Computed values

1. Na₂Re₂AsP [P4mm], Se_P, under +3% of biaxial strain in the (001) plane, 1 in 4: PET-OMat-S (machine-learned potential) energy of substitution 0.74 eV
2. ordered Si₂.₂₅Ge₀.₇₅N₄ [P1]: DFT (LDA) average volume per atom 10.8 Å³ per atom
3. PtNi2 [Immm], (100) surface, 5.3 Å film: DFT (PBEsol) DOS within ~0.2 eV of EF 1.954 states/eV per atom, spin polarization ratio near the Fermi energy -77.70 %, largest atomic spin magnetic moment 0.886 Bohr magnetons
4. Hf4CN3 [Pm-3m]: CHGNet 0.3.0 (machine-learned potential) modulus of rigidity (Hill average) 65.51 GPa, Hill-averaged Young's modulus 181.2 GPa, mixing enthalpy with respect to Fm-3m HfC and Fm-3m HfN -58.71 meV per atom, Poisson's ratio from the Hill-averaged bulk and shear moduli 0.383, polycrystalline longitudinal elastic wave velocity vl 5.071 km s⁻¹, transverse wave speed cT in a polycrystalline solid 2.209 km s⁻¹
5. double perovskite Ba₂ZnMoO₆, neutral V_Zn, 40-atom cell: HSEsol calculated largest Eg near the Fermi energy 3.154 eV, calculated E_LUMO − E_HOMO 0.000 eV, M_tot per cell 2 Bohr magnetons, largest atomic spin magnetic moment 0.155 Bohr magnetons
6. MgCdZn₄O₆ [Cm]: DFT (PBE) mass density 5.271 g/cc, mean NN distance 2.008 Å, unit-cell parameter a 12.19 Å, b lattice parameter 3.333 Å, c lattice constant 7.915 Å, lattice parameter β (conventional cell) 104.5 degrees
7. AlSc2N3 [I4/mmm], (001) surface, 13.1 Å film: MACE-MPA-0 (machine-learned potential) surface energy σ 1.10 J/m²
8. D023 ZrAl₃ [I4/mmm], Ta_Zr, 25% Ta: DFT (PBE) DOS within ~0.4 eV of EF 0.285 states/eV per atom
9. chalcopyrite CuAlTe₂, (110) face, 6.4 Å film: DFT (PBEsol) E_vac − E_CBM 5.00 eV
10. ordered In₀.₅Ga₀.₅Se, Zn_In in a sheet, 1 in 8: r2SCAN+rVV10 (remark: doubtful: it includes the strain energy of another functional's geometry) energy of substitution 0.82 eV
11. rock-salt LaS [Fm-3m], (001) surface, 14.5 Å film: DFT (PBEsol) mean NN distance 2.852 Å, geometric slab thickness excluding atomic radii 11.84 Å, shortest interatomic distance 2.778 Å
12. ordered In₀.₅Ga₀.₅N, (11-20)-oriented film, about 8 Å thick (on the ordered crystal's own axes), with Sb for the outermost In: PBE0@PBE valence band maximum below the vacuum level 6.02 eV
13. Ag₂GeS₃ [Cmc2₁], (100) face, 17.5 Å film: DFT (r2SCAN) calculated Eg 1.25 eV [lab value: bulk Ag2GeS3 (Cmc21): band gap = 2.04 eV (powder, UV-vis diffuse reflectance)]
14. Co [Fd-3m], (001) surface, 7.6 Å film: DFT (PBE) magnetic moment per atom 1.80 μB/atom
15. Li2NbBiO6 [R3], Zr substituting for Bi, 1 in 4: PBE+U (remark: doubtful) M_tot per cell 0.999 Bohr magnetons
16. Nb₂CN [Imma], neutral N_C (site 2 of 2), 32-atom cell: DFT (r2SCAN) DOS within ~0.4 eV of EF 0.350 states/eV per atom
17. CuBiO₃ [R-3c]: DFT (r2SCAN) DOS within ~0.4 eV of EF 0.542 states/eV per atom
18. Al2PCl2Br [P2/m], Ti substituting for Al (next to 2 Br, 1 Cl and 1 P), 1 in 8: PBE+D3(BJ) unit-cell parameter a 6.707 Å, b lattice parameter 3.754 Å, c lattice constant 12.81 Å, mean dopant-site bond length (CN = 4) 2.416 Å, relative change in mean atomic volume 0.327 %
19. Au2O3 [Fdd2], N substituting for O (2-fold site), 1 in 18: DFT (PBEsol) unit-cell parameter a 10.51 Å, b lattice parameter 12.84 Å, c lattice constant 3.919 Å, mean dopant-site bond length (CN = 2) 1.949 Å, relative change in mean atomic volume 0.434 %
20. IrCo₄ [C2/m]: PET-OMat-S (machine-learned potential) compression modulus 170 GPa
21. wolframite-type ScTaO4 [P2/c], (001) surface, 10.3 Å film: SevenNet-l3i5+D3(BJ) (machine-learned potential) surface energy σ 1.58 J/m²
22. ε-Bi2O3 [Pccn], (001) surface, 8.4 Å film: DFT (PBEsol) E_vac − E_CBM 4.69 eV
23. Pd₂Si [P-62m]: DFT (PBEsol) DOS within ~0.4 eV of EF 0.216 states/eV per atom
24. InGaAl2P4 [Cm], (010) surface, 7.9 Å film: LAK E_vac − E_CBM 4.02 eV
25. TiNb3Ru6Al2 [P-3m1], (10-10) surface, 7.5 Å film: DFT (PBEsol) electron work function 4.10 eV
26. Au₄In₄Sn₃Sb [Pm]: DFT (PBEsol) DOS within ~0.4 eV of EF 0.379 states/eV per atom
27. RuCo₃Ni₂ [P3m1], (11-20) face, 7.6 Å film: vdW-DF2 DOS within ~0.2 eV of EF 1.391 states/eV per atom, spin polarization ratio near the Fermi energy -48.66 %, largest atomic spin magnetic moment 1.900 Bohr magnetons
28. IrPdSi₂ [Pmn2₁], (100) face, 3.5 Å film: DFT (LDA) DOS within ~0.4 eV of EF 0.580 states/eV per atom
29. AlAs, (10-10)-oriented film, about 14 Å thick, with Sb for the outermost As: hybrid DFT (HSE06) valence band maximum below the vacuum level 4.81 eV
30. ordered Sn₀.₁Si₀.₉ [R3m]: GFN1-xTB (tight binding) calculated E_LUMO − E_HOMO 0.117 eV
31. HfIrSi₂ [Pmn2₁], (100) face, 8.1 Å film: DFT (PBEsol) (remark: doubtful: it includes the strain energy of another functional's geometry) surface energy σ 1.71 J/m²
32. NiAs-type NiBi, neutral V_Ni, 32-atom cell: DFT (PBEsol) DOS within ~0.4 eV of EF 0.630 states/eV per atom